{"formula": "monoclinic Bi3InS6", "sg": "P2_1/m", "xc": "optB86b-vdW", "atomic volume [Å^3/atom]": 24.4}
{"formula": "tetragonal LaCoSiN", "sg": "P4/nmm", "xc": "DFT (r2SCAN)", "atomic volume [Å^3/atom]": 15.1}
{"formula": "Ba3W2O9", "sg": "R-3c", "experiment": "volume 14.80 Å³/atom (diffraction)", "xc": "r2SCANh", "atomic volume [Å^3/atom]": 14.8}
{"formula": "cubic Ni12Ga3Sn", "sg": "Im-3m", "xc": "DFT (r2SCAN)", "atomic volume [Å^3/atom]": 11.5}
{"formula": "tetragonal Ba2SrB18", "sg": "P4/mmm", "xc": "DFT (r2SCAN)", "atomic volume [Å^3/atom]": 10.9}
{"formula": "ErRh2Si2", "sg": "I4/mmm", "xc": "DFT (r2SCAN)", "atomic volume [Å^3/atom]": 16.0}
{"formula": "HfNb3C4", "sg": "R-3m", "xc": "DFT (r2SCAN)", "atomic volume [Å^3/atom]": 11.5}
{"formula": "MgNiGe2O6", "sg": "C2/c", "xc": "DFT (r2SCAN)", "atomic volume [Å^3/atom]": 10.8}
{"formula": "tetragonal AgZnInSe3", "sg": "I-42d", "xc": "hybrid DFT (HSE06)", "atomic volume [Å^3/atom]": 26.4}
{"formula": "SiS2", "sg": "P21/c", "experiment": "SiS2 (I-42d): volume 21.34 Å³/atom (diffraction)", "xc": "r2SCAN+rVV10", "atomic volume [Å^3/atom]": 22.9}
{"formula": "rhombohedral Li4YAs2", "sg": "R-3m", "xc": "DFT-PBEsol", "atomic volume [Å^3/atom]": 16.5}
{"formula": "InSbO4", "sg": "P2/c", "case": "no spin", "xc": "DFT (r2SCAN)", "atomic volume [Å^3/atom]": 12.1}
{"formula": "monoclinic Mg3SeS2", "sg": "Cc", "xc": "hybrid DFT (HSE06)", "atomic volume [Å^3/atom]": 23.9}
{"formula": "Cu2Sb", "sg": "P4/nmm", "experiment": "volume 16.28 Å³/atom (diffraction)", "xc": "DFT-PBEsol", "atomic volume [Å^3/atom]": 15.8}
{"formula": "trigonal Li3LaBi2", "sg": "P-3m1", "experiment": "volume 24.06 Å³/atom (200 K, diffraction)", "xc": "hybrid DFT (HSE06)", "atomic volume [Å^3/atom]": 24.3}
{"formula": "tetragonal CdZnGe2P4", "sg": "I-4", "xc": "DFT (r2SCAN)", "atomic volume [Å^3/atom]": 21.2}
{"formula": "orthorhombic Y4PtAl3", "sg": "Pmm2", "xc": "DFT (r2SCAN)", "atomic volume [Å^3/atom]": 24.1}
{"formula": "orthorhombic PbPd3O6", "sg": "Cmmm", "xc": "DFT (r2SCAN)", "atomic volume [Å^3/atom]": 12.3}
{"formula": "tetragonal HfIn", "sg": "P4/mmm", "xc": "r2SCAN+rVV10", "atomic volume [Å^3/atom]": 21.1}
{"formula": "orthorhombic CuAsSe2", "sg": "Pnma", "xc": "HSE06+D3", "atomic volume [Å^3/atom]": 20.8}
{"formula": "NbTe4Br", "sg": "P-1", "xc": "hybrid DFT (HSE06)", "atomic volume [Å^3/atom]": 34.5}
{"formula": "monoclinic Mg2Si3O8", "sg": "C2/m", "xc": "r2SCAN+rVV10", "atomic volume [Å^3/atom]": 9.0}
{"formula": "tetragonal Sr3Zr2O7", "sg": "I4/mmm", "xc": "r2SCANh", "atomic volume [Å^3/atom]": 14.9}
{"formula": "hexagonal Y3Ir2In3", "sg": "P-62m", "xc": "DFT (r2SCAN)", "atomic volume [Å^3/atom]": 22.9}